Calculated properties

gallium nitride | PBEsol | elastic constant C33: 383.8 GPa | elastic constant C44: 91.03 GPa | Poisson's ratio (Hill average): 0.263 | Vickers hardness (empirical estimate): 16.14 GPa | longitudinal speed of sound in a polycrystal: 7.374 km/s | transverse speed of sound in a polycrystal: 4.181 km/s [observed: C33 = 398 GPa (single crystal, 300 K), C44 = 105 GPa (wurtzite), Poisson's ratio = 0.183 (298 K), microindentation hardness = 10.2 GPa (wurtzite), longitudinal speed of sound = 8 km/s (wurtzite), transverse speed of sound = 4.444 km/s (single crystal, average of measured single-crystal elastic constants)]
tetragonal GaBiN2 in P-4m2, no. 115 | LDA | volume: 15 Å³ per atom